At the PET-OMAD-S (machine-learned potential) level, the Ag-Pt compound AgPt (P4/mmm) (remark: doubtful: the cell and its end members may not have kept one structure) shows an alloy formation energy referenced to the Fm-3m phases of platinum and silver of 67.57 meV per atom.

Experiment gives CdF2 (Fm-3m) a volume of 13.03 Å³/atom (diffraction). According to WC, fluorite cadmium difluoride (Fm-3m) has an average volume per atom of 13 A^3/atom.

In the lab, SrCl2 (Fm-3m) shows a thermal conductivity of 2.3 W/(m K) (300 K). According to GGA-PBEsol, fluorite-type strontium dichloride has a lowest zone-center optical phonon frequency (negative if imaginary) of 141.6 1/cm, a lattice thermal conductivity at 300 K, averaged over x, y and z of 2.800 W/mK and an average lattice thermal conductivity of the isotopically pure crystal at 300 K of 2.822 W/mK.

According to GGA-PBEsol, the Ti-Ru-Ni-Al compound TiRuNiAl (P4mm) has an average volume per atom of 13 A^3/atom.

According to PET-OMAD-S (machine-learned potential), the tantalum aluminum carbide Ta3AlC (Pm-3m) has a lowest zone-center optical phonon frequency (negative if imaginary) of 151.5 1/cm.

When ZnO (P63mc) is measured, the volume is 11.90 Å³/atom (298 K, diffraction). At the MACE-MPA-0+D3(BJ) (machine-learned potential) level, B3 zinc monoxide shows an average volume per atom of 12 A^3/atom.

According to r²SCAN, the lithium gallium germanide LiGaGe (P6_3mc) has an enthalpy of formation of -0.3 eV/atom.

Experiment gives unstrained NbC (Fm-3m) a volume of 11.16 Å³/atom (diffraction). According to revPBE, rocksalt columbium carbide ((001) in-plane biaxial strain of -0.8%) has an average volume per atom of 11 A^3/atom.

According to GGA-PBE, As1 B2 N1 (P-4m2) ((100) in-plane biaxial strain of +2%) has an average volume per atom of 10 A^3/atom.

In experiments on unstrained BP (adamantine, F-43m), the band gap is 2.0 eV (300 K). At the GGA-PBE level, BP (F-43m) (on the lattice of BAs) shows a calculated electronic band gap of 1.5 eV.

When CaPd2 (Fd-3m) is measured, a = 7.652 Å (powder X-ray diffraction). At the GGA-PBEsol level, cubic Laves phase CaPd2 shows a density of 7.631 g/cm³, a mean NN distance of 2.844 angstrom, a cell length a of 7.607 angstrom and an average distance from the Pd site to its 6 nearest neighbors of 2.690 angstrom.

In experiments on unstrained K3AuO (Pm-3m), the volume is 28.78 Å³/atom (diffraction). According to GGA-PBEsol, K3AuO (potassium auride oxide) (Pm-3m) ((001) in-plane biaxial strain of -0.5%) has an average volume per atom of 28 A^3/atom.